InP (indium monophosphide), (110) surface, 10.3 Å film | DFT (LDA) | average nearest-neighbor distance ⟨d_NN⟩ 2.505 Å | vertical distance between the film's topmost and bottommost nuclei 8.688 Å | min. internuclear distance 2.486 Å
CsKBr₂ in R3̄m, neutral cesium-on-potassium antisite defect (Cs_K), 28-atom cell | PBE+D3 | calculated largest energy gap near the Fermi level 4.447 eV | calculated energy separation between the highest filled and lowest empty states 4.447 eV
Al₂S₃ (dialuminum trisulfide) in R3̄c, neutral sulfur interstitial (Sᵢ), 30-atom cell, S-rich | DFT (r2SCAN) (remark: doubtful: it includes the strain energy of another functional's geometry) | energy of formation 3.4 eV
BiSbTe₃ in R3m, atomically thin sheet, 3 layers | r2SCAN+rVV10 | calculated E_g 0.5 eV
WMoSe₄ in C2/m, atomically thin sheet, 1 layer | vdW-DF-C09 | E_vac − E_VBM 5.6 eV
GaGeTe (gallium germanium telluride), atomically thin sheet | DFT (LDA) | CBM depth below vacuum 4.4 eV
NaMnP (100) surface in P4/nmm, 7.4 Å film | SevenNet-0 (machine-learned potential) | E_surf 0.8 J m⁻²
roquesite (copper indium disulfide) | DFT (r2SCAN) | calculated E_g 0.2 eV [measured: band gap = 1.53 eV (bulk)]
OsSbSe (100) surface in P2₁/c, 11.7 Å film | hybrid DFT (HSE06) | calculated E_g 0.5 eV
Al4GeO8 in C2/m, (001) surface, 7.6 Å film | DFT-PBEsol | E_surf 1.5 J m⁻²
Pd₂Pt₂GeSi₃ in Pm | DFT (LDA) (remark: doubtful: it includes the strain energy of another functional's geometry) | formation energy referenced to the Pm phases of Pt₄GeSi₃ and Pd₄GeSi₃ -9.265 meV per atom
AgBiS2 in R-3m, (11-20) surface, 4.0 Å film | DFT-PBEsol | CBM depth below vacuum 3.5 eV
WMoS₃Te in P6̄m2, antimony-on-sulfur substitution (Sb_S) (site 1 of 3), 1 in 18 | PBE+D3(BJ) | lattice constant a 3.236 Å | c-axis length 25.16 Å | mean dopant–neighbour distance over the 3 closest atoms 2.729 Å | atomic volume change ΔΩ/Ω_0 0.884 %
FeCoNi in P3m1 | DFT-PBEsol | net magnetization 1.5 μB per atom [measured: Fe0.333Co0.333Ni0.333 (alloy, Fm-3m): saturation moment per atom = 1.702 μB (5 K, SQUID magnetometry)]
β-anhydrous magnesium sulfate, nitrogen-on-oxygen substitution (N_O) (site 2 of 3), 3.12% N | DFT-PBEsol | net magnetic moment of the simulation cell (spin only) 1 Bohr magnetons | largest local spin magnetic moment μ_spin 0.502 Bohr magnetons
CoNiGeSi in Pmc2₁ | DFT-PBE | DOS near E_F (about ±0.2 eV) 0.358 states/eV per atom
NbS₂ (niobium(IV) sulfide) in P6₃/mmc, atomically thin sheet, 4 layers | PBE+D3(BJ) | E_vac − E_F 6.1 eV
Zr₃Sn₃N₈ in R3̄m, carbon-on-nitrogen substitution (C_N) (next to 3 Sn and 1 Zr), 1 in 16 | SevenNet-l3i5 (machine-learned potential) | substitution energy 2.3 eV
Hg₄ZnSe₅ in R3m | Stillinger-Weber (force field) | G_Hill 19.85 GPa | E_Hill 53.12 GPa | single-crystal elastic constant C11 87.37 GPa | single-crystal elastic constant C12 42.70 GPa | single-crystal elastic constant C13 37.45 GPa | single-crystal elastic constant C33 82.33 GPa
MgBe2As2 in P-3m1, (11-20) surface, 15.1 Å film | DFT (LDA) | calculated E_g 0.6 eV
FeTeSe in Pmn21, (100) surface, 7.5 Å film | MS2 (remark: doubtful) | CBM depth below vacuum 4.8 eV
WC-type tungsten mononitride (112̄0) surface, 8.6 Å film | WC (remark: doubtful: it includes the strain energy of another functional's geometry) | E_surf 2.0 J m⁻²
Y₃LuN₄ in Pm3̄m | DFT-PBE | G_Hill 126.2 GPa | E_Hill 301.2 GPa | formation energy referenced to the Fm3̄m phases of YN and LuN 14.97 meV per atom | isotropic Poisson ratio (VRH) 0.194 | longitudinal sound velocity v_l (polycrystalline) 6.804 km s⁻¹ | transverse sound velocity v_t of the polycrystalline aggregate 4.193 km s⁻¹
TiPt₂S₂Se₄ in Cm | PBE+D3(BJ) | formation enthalpy -0.6 eV per atom